Simulation summary

Compound  Symmetry  Case  Functional  Result  expt.
NiAs-type BaO  P6₃/mmc, no. 194  -2% biaxial strain in the (10-10) plane  PET-OMAD-S+D3(BJ) (machine-learned potential)  lowest ω_opt(Γ) (< 0 if imaginary) 91.86 cm^-1; average lattice thermal conductivity at 300 K 5.935 W/(m K); lattice thermal conductivity perpendicular to the c axis at 300 K 5.332 W/(m K); c-axis κ_lat at 300 K 7.141 W/(m K); average κL at 300 K (isotopically pure) 5.953 W/(m K)  unstrained BaO (Fm-3m): thermal conductivity = 2.3 W/(m K) (300 K), thermal conductivity = 3 W/(m K) (300 K, experimental value quoted from Landolt-Börnstein)
ordered Sc₀.₅Al₀.₅N  Amm2, no. 38  -  DFT (PBEsol)  ΔHf -1.58 eV/atom  -